First-principles data

compound  space group  system  method  remark  result  lab value
GeSiC2  No. 160  at p = 5 GPa  PET-OMAD-S+D3(BJ) (machine-learned potential)  -  direction-averaged lattice contribution to the thermal conductivity at 300 K 216.6 W m-1 K-1; lattice thermal conductivity perpendicular to the c axis at 300 K 246.7 W m-1 K-1; c-axis lattice thermal conductivity at 300 K 156.4 W m-1 K-1; isotopically pure lattice thermal conductivity κ_pure at 300 K, averaged over x, y and z 296.4 W m-1 K-1  -
Ga3AlP4  No. 115  -  PET-OMat-S (machine-learned potential)  -  direction-averaged lattice contribution to the thermal conductivity at 300 K 43.01 W m-1 K-1; lattice thermal conductivity perpendicular to the c axis at 300 K 46.55 W m-1 K-1; c-axis lattice thermal conductivity at 300 K 35.91 W m-1 K-1; isotopically pure lattice thermal conductivity κ_pure at 300 K, averaged over x, y and z 44.44 W m-1 K-1  -
GaAl4P5  No. 82  (001) in-plane biaxial strain of -1.6%  PET-OMAD-S+D3(BJ) (machine-learned potential)  -  direction-averaged lattice contribution to the thermal conductivity at 300 K 33.85 W m-1 K-1; lattice thermal conductivity perpendicular to the c axis at 300 K 34.22 W m-1 K-1; c-axis lattice thermal conductivity at 300 K 33.12 W m-1 K-1; isotopically pure lattice thermal conductivity κ_pure at 300 K, averaged over x, y and z 34.39 W m-1 K-1  -
GeSi5  No. 44  at p = 4 GPa  PET-OMAD-S (machine-learned potential)  -  direction-averaged lattice contribution to the thermal conductivity at 300 K 44.27 W m-1 K-1; isotopically pure lattice thermal conductivity κ_pure at 300 K, averaged over x, y and z 47.69 W m-1 K-1  -
Ga5AlSb6  No. 156  -  PET-OMAD-S+D3(BJ) (machine-learned potential)  -  direction-averaged lattice contribution to the thermal conductivity at 300 K 18.21 W m-1 K-1; lattice thermal conductivity perpendicular to the c axis at 300 K 19.46 W m-1 K-1; c-axis lattice thermal conductivity at 300 K 15.72 W m-1 K-1; isotopically pure lattice thermal conductivity κ_pure at 300 K, averaged over x, y and z 18.61 W m-1 K-1  -
gallium(III) antimonide (GaSb)  -  -  DFT-PBEsol  -  direction-averaged lattice contribution to the thermal conductivity at 300 K 32.15 W m-1 K-1; isotopically pure lattice thermal conductivity κ_pure at 300 K, averaged over x, y and z 33.02 W m-1 K-1  thermal conductivity = 40 W/(m K) (300 K)
Al6As5Sb  No. 115  at p = 3 GPa  PET-OMAD-S (machine-learned potential)  -  direction-averaged lattice contribution to the thermal conductivity at 300 K 30.89 W m-1 K-1; lattice thermal conductivity perpendicular to the c axis at 300 K 34.17 W m-1 K-1; c-axis lattice thermal conductivity at 300 K 24.34 W m-1 K-1; isotopically pure lattice thermal conductivity κ_pure at 300 K, averaged over x, y and z 31.11 W m-1 K-1  -
palladous sulfate (PdSO4)  No. 15  -  DFT-PBEsol  doubtful  direction-averaged lattice contribution to the thermal conductivity at 300 K 7.618 W m-1 K-1; isotopically pure lattice thermal conductivity κ_pure at 300 K, averaged over x, y and z 7.674 W m-1 K-1  -
α-PbO2-type GeO2  Pbcn  -  PET-OMAD-S (machine-learned potential)  -  direction-averaged lattice contribution to the thermal conductivity at 300 K 25.91 W m-1 K-1; isotopically pure lattice thermal conductivity κ_pure at 300 K, averaged over x, y and z 26.89 W m-1 K-1  GeO2 (P42/mnm): thermal conductivity = 52.9 W/(m K) (film, 1100 nm, along c, 300 K, time-domain thermoreflectance)
GeSiO4  No. 65  -  PET-OMAD-S+D3(BJ) (machine-learned potential)  -  direction-averaged lattice contribution to the thermal conductivity at 300 K 55.06 W m-1 K-1; isotopically pure lattice thermal conductivity κ_pure at 300 K, averaged over x, y and z 58.02 W m-1 K-1  -
2H-AuAlO2  -  -  DFT-r2SCAN  -  direction-averaged lattice contribution to the thermal conductivity at 300 K 38.37 W m-1 K-1; lattice thermal conductivity perpendicular to the c axis at 300 K 40.78 W m-1 K-1; c-axis lattice thermal conductivity at 300 K 33.56 W m-1 K-1; isotopically pure lattice thermal conductivity κ_pure at 300 K, averaged over x, y and z 38.41 W m-1 K-1  -
MgZnO2  P-6m2  -  PET-MAD-S 1.6 (machine-learned potential)  -  direction-averaged lattice contribution to the thermal conductivity at 300 K 31.11 W m-1 K-1; lattice thermal conductivity perpendicular to the c axis at 300 K 24.89 W m-1 K-1; c-axis lattice thermal conductivity at 300 K 43.56 W m-1 K-1; isotopically pure lattice thermal conductivity κ_pure at 300 K, averaged over x, y and z 32.47 W m-1 K-1  -
tellurium(IV) oxide (TeO2)  No. 5  at p = 6 GPa  PET-OMat-S (machine-learned potential)  -  direction-averaged lattice contribution to the thermal conductivity at 300 K 3.296 W m-1 K-1; isotopically pure lattice thermal conductivity κ_pure at 300 K, averaged over x, y and z 3.312 W m-1 K-1  TeO2 (paratellurite, P41212) at ambient pressure: thermal conductivity = 3 W/(m K) (single crystal)
Li2HfN2  No. 164  -  PET-MAD-S 1.6 (machine-learned potential)  -  direction-averaged lattice contribution to the thermal conductivity at 300 K 13.05 W m-1 K-1; lattice thermal conductivity perpendicular to the c axis at 300 K 15.97 W m-1 K-1; c-axis lattice thermal conductivity at 300 K 7.213 W m-1 K-1; isotopically pure lattice thermal conductivity κ_pure at 300 K, averaged over x, y and z 13.28 W m-1 K-1  -
B4 magnesium selenide  -  -  PET-OMat-S (machine-learned potential)  -  direction-averaged lattice contribution to the thermal conductivity at 300 K 18.92 W m-1 K-1; lattice thermal conductivity perpendicular to the c axis at 300 K 17.97 W m-1 K-1; c-axis lattice thermal conductivity at 300 K 20.81 W m-1 K-1; isotopically pure lattice thermal conductivity κ_pure at 300 K, averaged over x, y and z 20.37 W m-1 K-1  -
MgZn2O3  No. 156  -  PET-OMAD-S+D3(BJ) (machine-learned potential)  -  direction-averaged lattice contribution to the thermal conductivity at 300 K 32.95 W m-1 K-1; lattice thermal conductivity perpendicular to the c axis at 300 K 36.19 W m-1 K-1; c-axis lattice thermal conductivity at 300 K 26.47 W m-1 K-1; isotopically pure lattice thermal conductivity κ_pure at 300 K, averaged over x, y and z 35.50 W m-1 K-1  -
SnGeSi4  No. 119  +1.2% shear, axes [110] and [001]  DFT-PBEsol  doubtful: the differences between the cells may be largely numerical noise or rounding  direction-averaged lattice contribution to the thermal conductivity at 300 K 32.17 W m-1 K-1; lattice thermal conductivity perpendicular to the c axis at 300 K 36.98 W m-1 K-1; c-axis lattice thermal conductivity at 300 K 22.55 W m-1 K-1; isotopically pure lattice thermal conductivity κ_pure at 300 K, averaged over x, y and z 35.98 W m-1 K-1  -
Al3PSb2  No. 44  -  PET-OMat-S (machine-learned potential)  -  direction-averaged lattice contribution to the thermal conductivity at 300 K 29.48 W m-1 K-1; isotopically pure lattice thermal conductivity κ_pure at 300 K, averaged over x, y and z 30.16 W m-1 K-1  -
Mg2ZnS3  P-3m1  -  DFT-r2SCAN  -  direction-averaged lattice contribution to the thermal conductivity at 300 K 2.219 W m-1 K-1; lattice thermal conductivity perpendicular to the c axis at 300 K 2.374 W m-1 K-1; c-axis lattice thermal conductivity at 300 K 1.909 W m-1 K-1; isotopically pure lattice thermal conductivity κ_pure at 300 K, averaged over x, y and z 2.233 W m-1 K-1  -
wurtzite GaAs  P63mc  -  DFT-PBEsol  -  direction-averaged lattice contribution to the thermal conductivity at 300 K 33.33 W m-1 K-1; lattice thermal conductivity perpendicular to the c axis at 300 K 33.31 W m-1 K-1; c-axis lattice thermal conductivity at 300 K 33.35 W m-1 K-1; isotopically pure lattice thermal conductivity κ_pure at 300 K, averaged over x, y and z 33.91 W m-1 K-1  GaAs (F-43m): thermal conductivity = 46 W/(m K) (typical value), thermal conductivity = 0.46 W/(cm K) (300 K); GaAs (zincblende, F-43m): thermal conductivity = 0.455 W/(cm K), or 45.5 W/(m K) (300 K)
cubic calcium difluoride  -  +3.38% shear, axes [001] and [110]  PET-OMAD-S (machine-learned potential)  -  direction-averaged lattice contribution to the thermal conductivity at 300 K 8.361 W m-1 K-1; isotopically pure lattice thermal conductivity κ_pure at 300 K, averaged over x, y and z 8.400 W m-1 K-1  unstrained CaF2 (Fm-3m): thermal conductivity = 9.71 W/(m K) (298 K)
MgTe  F-43m  -  DFT-PBEsol  -  direction-averaged lattice contribution to the thermal conductivity at 300 K 11.16 W m-1 K-1; isotopically pure lattice thermal conductivity κ_pure at 300 K, averaged over x, y and z 11.52 W m-1 K-1  -
Al2PSb  P3m1  -3% uniaxial strain along [11-20]  PET-OMat-S (machine-learned potential)  -  direction-averaged lattice contribution to the thermal conductivity at 300 K 24.06 W m-1 K-1; lattice thermal conductivity perpendicular to the c axis at 300 K 27.09 W m-1 K-1; c-axis lattice thermal conductivity at 300 K 18.00 W m-1 K-1; isotopically pure lattice thermal conductivity κ_pure at 300 K, averaged over x, y and z 24.41 W m-1 K-1  -
YScAlN3  No. 156  [1-100] axis strained uniaxially by -0.8%  PET-OMAD-S (machine-learned potential)  -  direction-averaged lattice contribution to the thermal conductivity at 300 K 8.525 W m-1 K-1; lattice thermal conductivity perpendicular to the c axis at 300 K 9.143 W m-1 K-1; c-axis lattice thermal conductivity at 300 K 7.291 W m-1 K-1; isotopically pure lattice thermal conductivity κ_pure at 300 K, averaged over x, y and z 8.527 W m-1 K-1  -
Ga5AlN6  No. 157  -  PET-OMat-S+D3(BJ) (machine-learned potential)  -  direction-averaged lattice contribution to the thermal conductivity at 300 K 126.7 W m-1 K-1; lattice thermal conductivity perpendicular to the c axis at 300 K 125.5 W m-1 K-1; c-axis lattice thermal conductivity at 300 K 129.1 W m-1 K-1; isotopically pure lattice thermal conductivity κ_pure at 300 K, averaged over x, y and z 137.0 W m-1 K-1  -
3C-SiC  F-43m  +1% biaxial strain in the (110) plane  PET-MAD-S 1.6 (machine-learned potential)  -  direction-averaged lattice contribution to the thermal conductivity at 300 K 428.9 W m-1 K-1; isotopically pure lattice thermal conductivity κ_pure at 300 K, averaged over x, y and z 484.9 W m-1 K-1  unstrained SiC (β (3C), F-43m): thermal conductivity = 490 W/(m K) (single crystal, 300 K)
SnHf2SiO8  C2/m  -  DFT-r2SCAN  doubtful: two programs disagree under PBEsol  direction-averaged lattice contribution to the thermal conductivity at 300 K 12.17 W m-1 K-1; isotopically pure lattice thermal conductivity κ_pure at 300 K, averaged over x, y and z 12.28 W m-1 K-1  -
Sr2SeTe  No. 123  -  PET-OMAD-S (machine-learned potential)  -  direction-averaged lattice contribution to the thermal conductivity at 300 K 5.173 W m-1 K-1; lattice thermal conductivity perpendicular to the c axis at 300 K 5.508 W m-1 K-1; c-axis lattice thermal conductivity at 300 K 4.501 W m-1 K-1; isotopically pure lattice thermal conductivity κ_pure at 300 K, averaged over x, y and z 5.266 W m-1 K-1  -
aluminium thiophosphate (AlPS4)  No. 82  -  DFT-PBEsol  doubtful: two programs disagree under PBEsol  direction-averaged lattice contribution to the thermal conductivity at 300 K 5.680 W m-1 K-1; lattice thermal conductivity perpendicular to the c axis at 300 K 5.271 W m-1 K-1; c-axis lattice thermal conductivity at 300 K 6.499 W m-1 K-1; isotopically pure lattice thermal conductivity κ_pure at 300 K, averaged over x, y and z 5.719 W m-1 K-1  -
ZrSnS4  No. 164  superlattice with a 2 + 2 repeat  rev-vdW-DF2  -  direction-averaged lattice contribution to the thermal conductivity at 300 K 8.503 W m-1 K-1; lattice thermal conductivity perpendicular to the c axis at 300 K 12.16 W m-1 K-1; c-axis lattice thermal conductivity at 300 K 1.189 W m-1 K-1; isotopically pure lattice thermal conductivity κ_pure at 300 K, averaged over x, y and z 8.686 W m-1 K-1  -
Mg2Zn3S4Se  No. 160  -  DFT-r2SCAN  doubtful  direction-averaged lattice contribution to the thermal conductivity at 300 K 12.77 W m-1 K-1; c-axis lattice thermal conductivity at 300 K 6.811 W m-1 K-1; isotopically pure lattice thermal conductivity κ_pure at 300 K, averaged over x, y and z 13.41 W m-1 K-1  -
AlBN2  No. 26  at p = 4 GPa  PET-OMat-S (machine-learned potential)  -  direction-averaged lattice contribution to the thermal conductivity at 300 K 65.11 W m-1 K-1; isotopically pure lattice thermal conductivity κ_pure at 300 K, averaged over x, y and z 66.14 W m-1 K-1  -